First-principles data

Crystal  Symmetry  Case  Functional  Result  experiment
Mn₃Cu intermetallic  C2/m  -  r2SCAN  magnetic moment 0.0 Bohr magnetons per atom  -
ErUTe4  Imm2  (011) surface  r2SCAN  Ead (intact H₂O, r2SCAN) -0.80 eV  -
gasparite-(La) (LaAsO₄)  -  -  r2SCAN  modulus of elasticity in shear 47 GPa; modulus of elasticity in tension 123 GPa  -
tin oxide (Sn₂O₃)  R3̄  -  DD-RSH-CAM with spin-orbit coupling  computed Eg^dir − Eg (DD-RSH-CAM) 0.34 eV  -
sodium tungsten oxide (Na₄WO₅)  P1̄  -  HSE06  computed electronic band gap 5.1 eV  -
CaCoSi₄O₁₀  P4/ncc  -  r²SCAN+U  density ρ 3.00 g cm⁻³; E_compound − E_competing phases 33 meV per atom  -
orthorhombic Al₂Mo₃O₁₂  -  -  derived from HSE06, and from the study of self-trapping (r²SCAN, with the carrier's self-interaction removed), with any spin-orbit correction  computed band gap (including any spin-orbit correction) minus the self-trapped electron level depth 3.35 eV  -
chromium cobalt boride (Cr₂Co₂₁B₆)  Fm3̄m  -  r2SCAN  modulus of elasticity in shear 95 GPa; modulus of elasticity in tension 248 GPa  -
magnesium nickel oxide (Mg₆NiO₈)  Fm3̄m  (100) surface plane, no spin  r²SCAN+U  surface energy σ 1.2 J m-2  -
Sr₂GeO₄  Pna2₁  -  HSE06 (on a learned potential's structures, which DFT didn't relax again where its forces were small, with any size correction from that potential's own relaxations, and in HSE06's lattice)  3D migration barrier of interstitial H (HSE06) 0.973 eV  -
VMoC  P3m1  -  r2SCAN  magnetic moment 0.0 Bohr magnetons per atom  -
LaCO  C2/m  -  r2SCAN  E_f -2.1 eV atom⁻¹  formation enthalpy -1339 kJ/mol for La2O2C2, or -2.313 eV/atom (CO equilibrium pressure over La2O3 + C)
titanium tungsten carbide (Ti₂W₂C₃)  R3̄m  (101̄7) surface plane  r2SCAN  WF 4.1 eV  -
sodium lanthanum iron hydride (NaLaFeH₆)  F4̄3m  neutral La-site vacancy (V_La), La-rich  r2SCAN  defect formation enthalpy ΔHf 6.7 eV  -
cerium platinum silicide (CePtSi₂)  Cmcm  (131) surface plane  r2SCAN  WF 3.9 eV  -
V2N  P42/mnm  -  r2SCAN  density ρ 6.07 g cm⁻³; cohesive energy 5.71 eV atom⁻¹; density of states at the Fermi level 0.859 per eV per atom  V2N (P-31m): density 5.99 g/cm³ (specific gravity)